DFT results

[PBE+D3(BJ)] brucite MgH2O2 (P-3m1): atomic volume = 7.9 Å³ per atom [experiment: volume = 8.15 Å³/atom (diffraction)]
[LDA] Co5PtNi4 (P3m1): net magnetization = 1.15 μB/atom
[PBE] MnFe3 (P4/mmm) (remark: doubtful: it includes the strain energy of another functional's geometry): energy relative to the Cmmm phase = -67.09 meV per atom
[LDA] LiFeP (P4/nmm), uniaxial strain ε = +3% along [001]: computed bandgap energy = 0.00 eV
[HSE06] PbSrHf2O6 (P-6m2), in the PbSrPt2O6 lattice: computed smallest direct gap = 3.975 eV
[PBEsol] NbPdSi2 (Pmma): computed bandgap energy = 0.00 eV
[HSE03] ordered SnS0.5Se0.5, 2D form, in the Pb2SSe lattice (remark: doubtful: the k-points may have missed a band edge, or a crossing of bands): electron affinity χ = 3.31 eV
[SCAN] ZrTiPd2Si4 (Pm), +1% biaxial strain in the (100) plane: computed bandgap energy = 0.00 eV
[PBE0@PBE] Zn2In2O5 (P63/mmc): computed smallest direct gap = 3.246 eV
[r²SCAN] ordered MgS0.25Te0.75 (P-4m2), +1.5% (001) biaxial strain: atomic volume = 30.7 Å³ per atom
[PBE] MgRh2Sn (Fm-3m): calculated density = 9.077 g/cm^3, mean nearest-neighbour (NN) spacing = 2.747 angstrom, a-axis length = 6.343 angstrom, average distance from the Rh site to its 8 nearest neighbors = 2.747 angstrom
[PBE] AuCuSnBi (P2/m), -0.8% uniaxial strain along [010]: a-axis length = 5.361 angstrom, unit cell dimension b = 4.411 angstrom, lattice constant c = 7.739 angstrom, calculated density = 10.68 g/cm^3, mean nearest-neighbour (NN) spacing = 2.759 angstrom, shortest Au–X distance (X in the first shell) = 2.680 angstrom